Computed values

compound	symmetry	system	expt.	method	mean atomic volume [A^3/atom]
CNNbTa	P63mc	-	-	HSE06	11.0
Bi2Mg2Sr	I4/mmm	-1% equibiaxial strain in (001)	-	HSE06	30.5
K4Li2Na2Se3Te	Fmm2	-	-	r2SCAN	28.3
NbPt3	I4/mmm	-	NbPt3 (P21/m): volume 15.35 Å³/atom (diffraction)	optB88-vdW	16.1
Al2In3N5	I-4m2	-	-	r2SCAN+D3(BJ)-ATM	13.2
Ag4Al	Cmmm	-	-	r2SCAN+D4+SOC	18.0
CaSiP2	I-42d	-	-	r2SCAN	21.6
AsCa2Rh3	R-3m	-0.5% equibiaxial strain in (0001)	-	HSE12s	17.2